Calculated properties

## Zr<sub>2</sub>TiSi(211) surface (space group P4<sub>2</sub>/n)
r²SCAN results
surface energy: 1.88 J/m²

## Ta<sub>35</sub>WN<sub>18</sub>(101) surface (space group P1)
r²SCAN results
surface energy: 2.77 J/m²

## PaPdGa4Sn (space group I4/mmm)
r²SCAN results
energy of formation: -0.41 eV per atom

## ordered Mg<sub>0.2</sub>Zn<sub>0.8</sub>S (space group Pmn2<sub>1</sub>)
HSE results
computed band gap: 3.40 eV

## Ca2PI (space group R-3m)
HSE results
computed band gap: 2.45 eV

## HfVSi (space group Pnma)
GGA-PBEsol results
density: 9.17 g/cm³
energy above competing phases: 20 meV/atom
states at Fermi level: 0.66 per eV per atom

## PdSe2 (space group C2/c)
r²SCAN+rVV10 results
computed band gap: 0.00 eV
experiment: PdSe2 (layered pentagonal, Pbca): band gap = 0.49 eV (300 K, photoconductor spectral response)

## MgNi2O3 (space group R3m)
r²SCAN+U results
bulk modulus: 195 GPa

## ordered KFeSn<sub>0.5</sub>Si<sub>2.5</sub>O<sub>8</sub> (space group P1)
r²SCAN+U results
energy of formation: -2.58 eV per atom

## NbFe<sub>6</sub>Ge<sub>6</sub> (space group Immm)
r²SCAN results
density: 8.08 g/cm³
energy above competing phases: 36 meV/atom
cohesive energy: 4.53 eV/atom
states at Fermi level: 0.38 per eV per atom

## Co15Ni2Sn (space group P4/mmm)
r²SCAN results
bulk modulus: 202 GPa

## HgTiTe<sub>2</sub> (space group P6<sub>3</sub>/mmc)
r²SCAN results
bulk modulus: 19 GPa

## Ni4As3P2 (space group P-6m2), (0001) surface
r²SCAN results
adsorption energy of whole H2S in r2SCAN: -0.13 eV

## ordered Ga<sub>0.4</sub>Al<sub>0.6</sub>Sb (space group Imm2)
r²SCAN+rVV10 results
net moment: 0.00 μB per atom

## Na<sub>3</sub>SeS<sub>2</sub>(10-11) surface (space group P321)
r²SCAN+rVV10 results
surface energy: 0.43 J/m²

## Ti<sub>4</sub>N<sub>5</sub> (space group C2/m)
r²SCAN results
net moment: 0.00 μB per atom